At the PET-OMAD-S (machine-learned potential) level, KMgBiI6 (space group P312) shows a Voigt–Reuss–Hill shear modulus of 4.05 GPa, a Hill-averaged Young's modulus of 10.79 GPa, a C11 of 22.13 GPa, a C12 of 12.38 GPa, a C13 of 7.87 GPa and a C33 of 9.72 GPa.
At the SevenNet-l3i5 (machine-learned potential) level, ScIn$_2$AlN$_4$ (space group P4/mmm) shows a Voigt–Reuss–Hill shear modulus of 97.15 GPa, a Hill-averaged Young's modulus of 248.4 GPa, a C11 of 302.9 GPa, a C12 of 129.0 GPa, a C13 of 130.0 GPa and a C33 of 300.2 GPa.
At the PET-OMat-S (machine-learned potential) level, Ba$_6$AlSbAs (space group P$\bar{6}$) shows a Voigt–Reuss–Hill shear modulus of 10.75 GPa, a Hill-averaged Young's modulus of 27.64 GPa, a C11 of 35.07 GPa, a C12 of 20.64 GPa, a C13 of 12.58 GPa and a C33 of 33.17 GPa.
According to PET-OMat-S (machine-learned potential), Ba$_3$LaCu$_4$ (space group P4/mmm) has a Voigt–Reuss–Hill shear modulus of 11.23 GPa, a Hill-averaged Young's modulus of 29.78 GPa, a C11 of 43.23 GPa, a C12 of 22.71 GPa, a C13 of 19.23 GPa and a C33 of 47.80 GPa.
According to r2SCAN, Mn$_2$IrO$_4$ (space group P2/m) has a Voigt–Reuss–Hill shear modulus of 54.29 GPa, a Hill-averaged Young's modulus of 145.1 GPa, a maximum site-projected spin moment of 4.356 Bohr magnetons, a Poisson's ratio (Voigt–Reuss–Hill average) of 0.336, a polycrystalline P-wave velocity of 5.312 km/s and a v$_t$ (polycrystal) of 2.638 km/s.
At the PET-OMat-S (machine-learned potential) level, CoAg6Al (space group P4/mmm) shows a Voigt–Reuss–Hill shear modulus of 26.51 GPa, a Hill-averaged Young's modulus of 72.95 GPa, a maximum phonon frequency at Γ (simulation cell) of 190.3 cm⁻¹, a Poisson's ratio (Voigt–Reuss–Hill average) of 0.376, a polycrystalline P-wave velocity of 3.819 km/s and a v$_t$ (polycrystal) of 1.703 km/s.
At the rigid-ion Morse (force field) level, Ba4Ge3O10 (space group I4/mmm) shows a Voigt–Reuss–Hill shear modulus of 60.25 GPa, a Hill-averaged Young's modulus of 158.9 GPa, a C11 of 192.9 GPa, a C12 of 118.0 GPa, a C13 of 117.8 GPa and a C33 of 223.0 GPa.
According to MACE-MPA-0 (machine-learned potential), Hf$_3$Fe$_4$Ga (space group R$\bar{3}$m) has a Voigt–Reuss–Hill shear modulus of 85.89 GPa, a Hill-averaged Young's modulus of 217.4 GPa, a C11 of 278.0 GPa, a C12 of 101.8 GPa, a C13 of 90.50 GPa and a C33 of 271.7 GPa.
According to PET-OMat-S (machine-learned potential), Co$_2$Pd$_2$Fe (space group I4mm) has a Voigt–Reuss–Hill shear modulus of 58.88 GPa, a Hill-averaged Young's modulus of 158.2 GPa, a C11 of 255.8 GPa, a C12 of 85.48 GPa, a C13 of 157.4 GPa and a C33 of 214.8 GPa.
According to PET-MAD-S 1.6 (machine-learned potential), Cu$_6$Hf$_2$TiAs$_6$ (space group P$\bar{3}$1m) has a Voigt–Reuss–Hill shear modulus of 53.05 GPa, a Hill-averaged Young's modulus of 137.4 GPa, a C11 of 196.7 GPa, a C12 of 77.47 GPa, a C13 of 64.96 GPa and a C33 of 199.8 GPa.
At the CHGNet 0.3.0 (machine-learned potential) level, Ba3FeSb2O6 (space group P-3m1) shows a Voigt–Reuss–Hill shear modulus of 13.79 GPa, a Hill-averaged Young's modulus of 37.64 GPa, a C11 of 73.08 GPa, a C12 of 42.86 GPa, a C13 of 29.18 GPa and a C33 of 71.78 GPa.
At the SevenNet-l3i5 (machine-learned potential) level, ScNi$_6$Bi (space group P4/mmm) shows a Voigt–Reuss–Hill shear modulus of 49.69 GPa, a Hill-averaged Young's modulus of 134.0 GPa, a C11 of 218.7 GPa, a C12 of 102.3 GPa, a C13 of 122.4 GPa and a C33 of 194.3 GPa.
According to r2SCAN, TiCrPd$_4$ (space group C2/m) (remark: not the ground state; doubtful) has a Voigt–Reuss–Hill shear modulus of 55.42 GPa, a Hill-averaged Young's modulus of 149.7 GPa, a Poisson's ratio (Voigt–Reuss–Hill average) of 0.350, a polycrystalline P-wave velocity of 4.964 km/s, a v$_t$ (polycrystal) of 2.382 km/s and an elastic-constant Debye temperature T$_D$ of 324.1 K.
According to SevenNet-0 (machine-learned potential), Rb$_2$MgF$_2$I$_2$ (space group I4/mmm) has a Voigt–Reuss–Hill shear modulus of 7.02 GPa, a Hill-averaged Young's modulus of 17.89 GPa, a C11 of 31.07 GPa, a C12 of 25.47 GPa, a C13 of 5.50 GPa and a C33 of 11.38 GPa.
At the r2SCAN level, HfFeRhAl (space group F$\bar{4}$3m) shows a Voigt–Reuss–Hill shear modulus of 122.3 GPa, a Hill-averaged Young's modulus of 305.6 GPa, a C11 of 370.8 GPa, a C12 of 118.7 GPa and a C44 of 119.9 GPa.
According to MACE-MPA-0 (machine-learned potential), bcc sodium has a Voigt–Reuss–Hill shear modulus of 2.60 GPa, a Hill-averaged Young's modulus of 6.97 GPa, a C11 of 8.15 GPa, a C12 of 6.91 GPa, a C44 of 6.01 GPa and a Poisson's ratio (Voigt–Reuss–Hill average) of 0.341. Measurements on Na (Im-3m) find a shear modulus of 2.53 GPa (bcc, 298 K), a Young's modulus of 6.8 GPa (bcc), a C11 of 7.4 GPa (bcc, single crystal, 300 K, adiabatic), a C12 of 6.1 GPa (single crystal, 300 K), a C44 of 4.34 GPa (bcc, single crystal, 299 K, adiabatic) and a Poisson's ratio of 0.34.
According to PET-OMat-S (machine-learned potential), YIrAl (space group P$\bar{6}$2m) has a Voigt–Reuss–Hill shear modulus of 35.04 GPa, a Hill-averaged Young's modulus of 95.56 GPa, a C11 of 150.6 GPa, a C12 of 84.93 GPa, a C13 of 108.1 GPa and a C33 of 154.2 GPa.
According to MACE-MPA-0 (machine-learned potential), Pb$_4$STe$_3$ (space group R3m) has a Voigt–Reuss–Hill shear modulus of 14.55 GPa, a Hill-averaged Young's modulus of 36.73 GPa, a C11 of 45.94 GPa, a C12 of 14.71 GPa, a C13 of 19.09 GPa and a C33 of 34.44 GPa.
At the PET-OMat-S (machine-learned potential) level, Mg4LaAl3 (space group P4/mmm) (on the lattice of Mg4LaGa3) shows a Voigt–Reuss–Hill shear modulus of 33.75 GPa, a Hill-averaged Young's modulus of 85.24 GPa, a C11 of 98.06 GPa, a C12 of 37.90 GPa, a C13 of 42.10 GPa and a C33 of 98.90 GPa.
At the CHGNet 0.3.0 (machine-learned potential) level, RbCrTe2O8 (space group P-3) shows a Voigt–Reuss–Hill shear modulus of 10.80 GPa, a Hill-averaged Young's modulus of 27.65 GPa, a C11 of 43.03 GPa, a C12 of 14.94 GPa, a C13 of 14.01 GPa and a C33 of 24.36 GPa.
At the PET-MAD-S 1.6 (machine-learned potential) level, MgSnBr$_6$ (space group P312) shows a Voigt–Reuss–Hill shear modulus of 18.48 GPa, a Hill-averaged Young's modulus of 46.54 GPa, a C11 of 55.49 GPa, a C12 of 20.72 GPa, a C13 of 19.39 GPa and a C33 of 60.13 GPa.
According to r2SCAN, diamond (carbon) has a Voigt–Reuss–Hill shear modulus of 546.5 GPa, a Hill-averaged Young's modulus of 1167 GPa, a C11 of 1108 GPa, a C12 of 121.4 GPa and a C44 of 585.0 GPa. Experiment gives C (Fd-3m) a shear modulus of 535.1 GPa (single crystal, 0 K), a Young's modulus of 1200 GPa (diamond, natural diamond), a C11 of 1076 GPa (diamond, single crystal, 293 K, ultrasonic), a C12 of 125.2 GPa (diamond) and a C44 of 576 GPa (cubic, single crystal).
At the PET-MAD-S 1.6+D3(BJ) (machine-learned potential) level, sodium hexachloropalladate (Na$_2$PdCl$_6$) (space group R$\bar{3}$) shows a Voigt–Reuss–Hill shear modulus of 10.90 GPa, a Hill-averaged Young's modulus of 27.68 GPa, a C11 of 41.42 GPa, a C12 of 14.82 GPa, a C13 of 11.96 GPa and a C33 of 25.69 GPa.
According to PET-OMat-S (machine-learned potential), RbMgCrBr$_6$ (space group P312) has a Voigt–Reuss–Hill shear modulus of 6.97 GPa, a Hill-averaged Young's modulus of 17.97 GPa, a C11 of 33.02 GPa, a C12 of 12.30 GPa, a C13 of 8.49 GPa and a C33 of 15.10 GPa.
At the EAM (force field) level, CoPd$_5$ (space group Cmmm) shows a Voigt–Reuss–Hill shear modulus of 57.96 GPa, a Hill-averaged Young's modulus of 158.8 GPa, a Poisson's ratio (Voigt–Reuss–Hill average) of 0.369, a polycrystalline P-wave velocity of 4.931 km/s, a v$_t$ (polycrystal) of 2.244 km/s and an elastic-constant Debye temperature T$_D$ of 310.9 K.
At the MACE-MPA-0 (machine-learned potential) level, La$_2$Mn$_2$O$_5$ (space group Pbam) (remark: doubtful: it relaxed to a cell whose proportions differ from the given one's by over 8%) shows a Voigt–Reuss–Hill shear modulus of 27.74 GPa, a Hill-averaged Young's modulus of 73.58 GPa, a Poisson's ratio (Voigt–Reuss–Hill average) of 0.326, a polycrystalline P-wave velocity of 4.376 km/s, a v$_t$ (polycrystal) of 2.223 km/s and an elastic-constant Debye temperature T$_D$ of 298.3 K.
According to PET-OMat-S (machine-learned potential), TaAg$_2$ (space group Immm) has a Voigt–Reuss–Hill shear modulus of 35.28 GPa, a Hill-averaged Young's modulus of 97.47 GPa, a Poisson's ratio (Voigt–Reuss–Hill average) of 0.381, a polycrystalline P-wave velocity of 3.823 km/s, a v$_t$ (polycrystal) of 1.675 km/s and an elastic-constant Debye temperature T$_D$ of 217.0 K.
According to MACE-MPA-0+D3(BJ) (machine-learned potential), CaPbP$_2$O$_8$ (space group C2/c) has a Voigt–Reuss–Hill shear modulus of 40.10 GPa, a Hill-averaged Young's modulus of 99.38 GPa, a Poisson's ratio (Voigt–Reuss–Hill average) of 0.239, a polycrystalline P-wave velocity of 5.100 km/s, a v$_t$ (polycrystal) of 2.986 km/s and an elastic-constant Debye temperature T$_D$ of 414.5 K.
According to MACE-MPA-0 (machine-learned potential), Cu$_2$Co$_2$TeO$_6$ (space group C2/m) has a Voigt–Reuss–Hill shear modulus of 30.83 GPa, a Hill-averaged Young's modulus of 81.59 GPa, a Poisson's ratio (Voigt–Reuss–Hill average) of 0.323, a polycrystalline P-wave velocity of 4.811 km/s, a v$_t$ (polycrystal) of 2.458 km/s and an elastic-constant Debye temperature T$_D$ of 341.3 K.
According to MACE-MPA-0 (machine-learned potential), BaCa2Al (space group Cmcm) (remark: doubtful: it relaxed to a cell whose proportions differ from the given one's by over 8%) has a Voigt–Reuss–Hill shear modulus of 9.71 GPa, a Hill-averaged Young's modulus of 24.76 GPa, a Poisson's ratio (Voigt–Reuss–Hill average) of 0.275, a polycrystalline P-wave velocity of 3.492 km/s, a v$_t$ (polycrystal) of 1.945 km/s and an elastic-constant Debye temperature T$_D$ of 189.3 K.
At the MACE-MPA-0 (machine-learned potential) level, Ag$_3$Rh$_3$Cu$_6$Al$_4$ (space group Cm) shows a Voigt–Reuss–Hill shear modulus of 29.93 GPa, a Hill-averaged Young's modulus of 83.27 GPa, a Poisson's ratio (Voigt–Reuss–Hill average) of 0.391, a polycrystalline P-wave velocity of 4.503 km/s, a v$_t$ (polycrystal) of 1.904 km/s and an elastic-constant Debye temperature T$_D$ of 265.3 K.
According to SevenNet-0 (machine-learned potential), Ag5Mn2Sb (space group I4mm) (remark: doubtful: it relaxed to a cell whose proportions differ from the given one's by over 8%) has a Voigt–Reuss–Hill shear modulus of 10.02 GPa, a Hill-averaged Young's modulus of 28.76 GPa and a Poisson's ratio (Voigt–Reuss–Hill average) of 0.435.